DFT results

r2SCAN+rVV10 predicts that WMo3Te8 [Pmm2] has an a-axis lattice constant of 3.546 angstrom, a lattice parameter b of 14.21 angstrom, a unit-cell edge length c of 6.143 angstrom, a density of 8.005 g/cm³ and an average nearest-neighbour interatomic distance of 2.724 angstrom.
PBE+D2 predicts that Al3GaO6 [R3] has an electron band mass of 0.38 m0.
revPBE predicts that Ni has a C12 of 149.9 GPa, a C44 of 127.0 GPa, a maximum local spin moment of 0.715 Bohr magnetons, a Poisson's ratio (Voigt–Reuss–Hill average) of 0.289, a longitudinal acoustic velocity (polycrystalline average) of 5.952 km s⁻¹ and a S-wave velocity of the polycrystalline material of 3.241 km s⁻¹. In the lab, it shows a C12 of 154.9 GPa (single crystal, 300 K), a C44 of 124.7 GPa (single crystal, 293 K, adiabatic), an ordered moment of 0.6 μB (fcc, for Ni, 0 K, neutron diffraction), a Poisson's ratio of 0.312 (polycrystal, 293 K, soft), a longitudinal speed of sound of 6040 m/s (298 K) and a transverse speed of sound of 3 km/s (polycrystal, 295 K).
rev-vdW-DF2 predicts that Sr2BiTaO6 [Pmm2] has a density of 6.520 g/cm³, an average nearest-neighbour interatomic distance of 2.103 angstrom, an a-axis lattice constant of 3.984 angstrom, a lattice parameter b of 7.761 angstrom, a unit-cell edge length c of 5.446 angstrom and an average distance from the Sr site to its 6 nearest neighbors of 2.697 angstrom.
DFT (PBE) gives MnRuNiGe [F-43m] an average DOS within approximately ±0.2 eV of the Fermi level of 0.695 states/eV per atom, an average Fermi velocity of 3.051 10⁵ m/s, a spin polarization ratio near the Fermi energy of -33.93 % and a maximum local spin moment of 3.300 Bohr magnetons.
WC predicts that Co3Ni2Si10 [I4/mmm] (remark: doubtful: it includes the strain energy of another functional's geometry) has a ΔE_f of -0.53 eV/atom.
DFT (PBE) gives SnSiGe2 [R3m] (-1.6% uniaxial strain along [0001]) an average DOS within approximately ±0.2 eV of the Fermi level of 0.052 states/eV per atom.
DFT (PBE) gives a 2D form of Sn2SSe an ionization potential (IP) of 4.48 eV.